Calculated properties

We ran r2SCAN+rVV10 on orthorhombic germanium selenide and found that its CBM effective mass is 0.29 m0.

We ran rev-vdW-DF2 on the (0001) face of trigonal Ir₂ZnSi₂ (space group P-3m1, trigonal) (slab thickness = 11.0 Å) and found that its density of electronic states g(E) within roughly 0.2 eV on either side of the Fermi level is 0.305 states/eV per atom.

We ran PBE+D3(BJ) on a sheet of ZrMo2S6 (space group Cm) (2 layers) and found that its average nearest-neighbor distance is 2.423 Å, its thickness excluding van der Waals radii is 8.967 Å and its average interlayer distance d is 5.870 Å.

We ran DFT (PBE) on orthorhombic ZnCd₃S₂Se₂ (space group Fmm2, orthorhombic) and found that its atomic volume is 26.2 Å³ per atom.

When rhombohedral Mg₂LaTaO₆ (space group R-3, rhombohedral) is calculated with RPBE (remark: doubtful: it includes the strain energy of another functional's geometry), the formation energy from the elements is -2.76 eV/atom.

Experiment gives GaTe0.5Se0.5 (alloy, monoclinic, C2/m) a band gap of 1.8 eV (nanostructure, photoluminescence). When trigonal ordered GaTe₀.₅Se₀.₅ (space group P3m1, trigonal) is calculated with DFT-LDA, the calculated bandgap is 0.27 eV.

When monoclinic HfVTi₂Si₈ (space group Cm, monoclinic) is calculated with PET-MAD-S 1.6 (machine-learned potential), the formation energy from the elements is -0.48 eV/atom.

When the (100) surface of ZrCuSi2 (space group P4/nmm) (3.7 Å film) is calculated with DFT (PBEsol), the average nearest-neighbor distance is 2.361 Å, the height difference between the highest and lowest nuclei in the film is 2.800 Å and the minimum distance between any two atoms is 2.217 Å.

Measurements on Zn0.5Mn0.5Se (alloy, wurtzite, P63mc) find a density of 4.7869 g/cm³ (X-ray density, X-ray diffraction). We ran DFT (PBEsol) on trigonal MnZnSe₂ (space group P-3m1, trigonal) and found that its lattice parameter along the a axis is 3.758 Å, its cell length c is 6.104 Å, its D_calc is 6.188 g/cm3, its average nearest-neighbor distance is 2.648 Å and its minimum distance between any two atoms is 2.643 Å.

When P_S (3-fold site) in orthorhombic copper antimony disulfide (CuSbS₂) (space group Pnma, orthorhombic) (on 1 of 16 sublattice sites) is calculated with DFT (PBE) (remark: doubtful), the total spin magnetic moment of the cell is 0.000 μB and the largest atomic spin magnetic moment is 0.000 μB.

When GaSe (phase not stated) is measured, the electron mass is 1.6 m_e (along c). We ran rev-vdW-DF2 on delta-gallium selenide (space group P6₃mc, hexagonal) and found that its CBM effective mass is 0.10 m0.

When the (100) surface of HfO2 (space group P42/nmc) (7.2 Å film) is calculated with PET-OMat-S (machine-learned potential), the surface energy σ is 0.97 J/m2.

When neutral Ge_Si (site 2 of 5) in monoclinic ordered Ge₀.₅Si₂.₅N₄ (space group Pm, monoclinic) (pure-element reservoirs, 28-atom supercell) is calculated with AM05 (remark: doubtful: it includes the strain energy of another functional's geometry), the formation enthalpy is 2.43 eV.

When Cr_Fe in orthorhombic Fe₂CoNi₅ (space group Pmmm, orthorhombic) (on 1 of 8 sublattice sites) is calculated with SevenNet-l3i5 (machine-learned potential), the ΔE_sub is -0.05 eV.

When neutral Hᵢ in α-VSO₅ (pure-element reservoirs, 28-atom supercell) is calculated with r2SCAN meta-GGA, the formation enthalpy is -0.42 eV.

We ran HSE06@PBE on monoclinic BiSb₃Se₃Te₃ (space group Cm, monoclinic) and found that its calculated max. energy gap near E_F is 0.351 eV and its calculated energy gap between occupied and unoccupied states is 0.351 eV.

Measurements on Al (Fm-3m) find a volume of 16.60 Å³/atom (diffraction). When Al (space group Fm-3m) is calculated with DFT (PBEsol), the atomic volume is 16.0 Å³ per atom.

We ran DFT (PBE) on neutral V_Sn in a sheet of SnBiSbTe₄ (cell size N_atoms = 28) and found that its thickness excluding van der Waals radii is 11.07 Å, its average outward breathing displacement of the defect's nearest neighbours is -0.095 Å and its largest displacement magnitude among host-lattice atoms is 0.378 Å.

We ran HSE06@PBE on the (1 1 1) face of fluorite-type barium chloride (slab thickness = 8.4 Å) and found that its IP is 8.08 eV.

We ran DFT (PBEsol) on the (001) surface of TaB (space group Fm-3m) (4.6 Å film) and found that its density of electronic states g(E) within roughly 0.2 eV on either side of the Fermi level is 0.273 states/eV per atom.

We ran DFT (PBEsol) on neutral V_Al (site 2 of 4) in monoclinic InGaAl₄N₆ (space group Cm, monoclinic) (cell size N_atoms = 36) and found that its average outward breathing displacement of the defect's nearest neighbours is 0.221 Å and its largest displacement magnitude among host-lattice atoms is 0.297 Å.

We ran HSE06@PBE on the (11-20) surface of Ga2AlPAs2 (space group P3m1) (4.0 Å film) and found that its IP is 5.87 eV.

When the (11-20) face of rhombohedral ordered ZnSe₀.₅Te₀.₅ (space group R3m, rhombohedral) (slab thickness = 6.3 Å) is calculated with DFT (PBE), the IP is 5.45 eV.

We ran r2SCAN meta-GGA on the (1 1 0) face of rutile zinc fluoride (space group P4₂/mnm, tetragonal) (slab thickness = 13.6 Å) and found that its IP is 8.51 eV.

We ran DFT-LDA on monoclinic Pb₄SnSe₅ (space group C2/m, monoclinic) and found that its calculated energy gap between occupied and unoccupied states is 0.000 eV.

When the (0 1 0) face of monoclinic Zn₂CdHg₃Te₆ (space group Cm, monoclinic) (slab thickness = 20.1 Å) is calculated with DFT-LDA, the CBM depth below vacuum is 4.26 eV.

When the (001) surface of NiB (space group Cmcm) (8.9 Å film) is calculated with DFT (PBE), the density of electronic states g(E) within roughly 0.2 eV on either side of the Fermi level is 0.321 states/eV per atom.

We ran DFT (PBEsol) on a (110) surface slab of PtNiGeSi (~7 Å thick ({110} of the parent tetragonal lattice)) and found that its calculated bandgap is 0.00 eV.

When neutral Ta_Mg in tetragonal MgTaNbO₆ (space group P-42₁m, tetragonal) (cell size N_atoms = 36) is calculated with r2SCAN meta-GGA (remark: doubtful: the cell isn't fully relaxed), the total spin magnetic moment of the cell is 3 μB and the largest atomic spin magnetic moment is 0.538 μB.

When the (100) surface of MoFeAl (space group I4mm) (4.2 Å film) is calculated with RPBE (remark: doubtful), the calculated bandgap is 0.00 eV.

When the (001) surface of LaNbO4 (space group I41/a) (5.7 Å film) is calculated with DFT (PBEsol), the IP is 6.80 eV.

When a (110) surface slab of InPbTe₂ (t_film ≈ 13 Å, surface ∥ parent {100}_cubic, outermost Pb → Sn) is calculated with DFT (PBE), the work function φ is 4.36 eV.